When zinc-blende InN (at 15 GPa) is calculated with MACE-MPA-0 (machine-learned potential), the cell volume per atom is 14.6 Å³/atom. Experiment gives InN (P63mc) at ambient pressure a volume of 15.39 Å³/atom (diffraction).
We ran MACE-MPA-0 (machine-learned potential) on AsB₆NP₄ (P3m1) and found that its cell volume per atom is 11.2 Å³/atom.
When Al₃As₆Ga₂In (P3m1) is calculated with SOGGA11-X, the cell volume per atom is 23.8 Å³/atom.
When orthorhombic O₃SrZr (Pnma) (-1.2% uniaxial strain along [100]) is calculated with rigid-ion Morse (force field), the cell volume per atom is 14.0 Å³/atom. As measured, unstrained O3SrZr (Pnma) has a volume of 13.79 Å³/atom (diffraction).
We ran r2SCAN+D3(BJ) on PtV2Se6 (C2/m) (spins alternating (010) planes) and found that its cell volume per atom is 20.5 Å³/atom.
We ran SevenNet-l3i5 (machine-learned potential) on In₃Mg₂MnS₈ (R3̄m) and found that its cell volume per atom is 22.2 Å³/atom.
When GaAl2B2Sb5 (R3m) (at 4 GPa) is calculated with GGA-PBEsol, the cell volume per atom is 23.1 Å³/atom.
We ran r²SCAN on Cd₄S₆SeZn₃ (R3m) and found that its cell volume per atom is 23.3 Å³/atom.